PET-OMAD-S (machine-learned potential) predicts that ordered Hf0.5Zr0.5 [P-3m1] (superlattice with 2/2 periodicity) has a volume of 22.1 Å³/atom.
PBE predicts that C15 HfFe2 [Fd-3m] has a volume of 14.2 Å³/atom.
PBEsol predicts that Li2Mg2BiAs [Pmm2] (superlattice with 3/3 periodicity) has a volume of 19.9 Å³/atom.
r2SCAN gives chalcopyrite magnesium germanium phosphide a volume of 22.0 Å³/atom.
PBEsol gives MnFe3Pt2Co2 [Amm2] a volume of 12.4 Å³/atom.
MACE-MPA-0 (machine-learned potential) gives CoPt2Cu3 [P3m1] a volume of 13.4 Å³/atom.
PET-MAD-S 1.6 (machine-learned potential) predicts that cadmium germanium nitride [P3m1] has a volume of 13.6 Å³/atom.
PBE+D3(BJ) gives TiSnS2TeSe [P3m1] (superlattice with 2/2 periodicity) a volume of 22.9 Å³/atom.
LAK gives CsLuSe2 [R-3m] a volume of 32.3 Å³/atom.
PBE predicts that ordered GaP0.5Sb0.5 [P-4m2] has a volume of 25.2 Å³/atom.
r2SCAN predicts that Ru4Zn2SnGe [P4/mmm] (3 + 3 superlattice) has a volume of 14.2 Å³/atom.
r2SCAN predicts that Pb3CdTe4 [C2/m] has a volume of 33.1 Å³/atom.
SevenNet-0 (machine-learned potential) predicts that YHfC4 [Pmmm] has a volume of 10.3 Å³/atom.
LAK gives KSnP [P63mc] a volume of 30.5 Å³/atom.
PBE predicts that CoNiCu2 [P2/m] (superlattice with 1/1 periodicity) has a volume of 11.4 Å³/atom.
PBEsol gives ordered Cd0.5Hg0.5O [P4/mmm] (superlattice with 1/1 periodicity) a volume of 13.5 Å³/atom. As measured, Cd0.5Hg0.5O (C2/m) has a volume of 15.04 Å³/atom (diffraction).
PBE+D3(BJ) gives W2ReMoSe8 [P-6m2] (superlattice with 2/2 periodicity) a volume of 19.6 Å³/atom.
r2SCAN predicts that BaSrTi2O6 [Pmma] (2 + 2 superlattice) has a volume of 12.3 Å³/atom.
PBE gives CeLaTa2Se2 [P4mm] a volume of 26.1 Å³/atom.
PET-MAD-S 1.6 (machine-learned potential) gives aluminum arsenide a volume of 22.9 Å³/atom. Experiment gives it a volume of 22.67 Å³/atom (diffraction).
r2SCAN gives TaNbW2Ge2Si6 [Pm] (1 + 1 superlattice) a volume of 14.4 Å³/atom.
PET-OMat-S (machine-learned potential) gives BaPd2As2 [C2/m] a volume of 21.7 Å³/atom.
PBE predicts that HfGeSi4C6 [P3m1] (2 + 2 superlattice) has a volume of 11.7 Å³/atom.
MACE-MPA-0 (machine-learned potential) gives TiCrN2 [P4/nmm] (superlattice with 2/2 periodicity) (remark: not the ground state) a volume of 9.1 Å³/atom.